Q: What does SevenNet-0 (machine-learned potential) give for ilmenite-type ZnTiO₃?
A: The atomic volume is 11 Å³/atom.

Q: What does PET-OMAD-S+D3(BJ) (machine-learned potential) give for Li3N (space group P6/mmm)?
A: The atomic volume is 10 Å³/atom.
Experiment gives Li3N (P6/mmm) a volume of 11.36 Å³/atom (diffraction).

Task: estimate the PBEsol result for LuNiZnIn (space group F4̄3m, no. 216).
Answer: atomic volume 17 Å³/atom

Task: estimate the LDA result for ordered Cd₀.₂Hg₀.₄Zn₀.₄Te (space group Cm, no. 8).
Answer: atomic volume 31 Å³/atom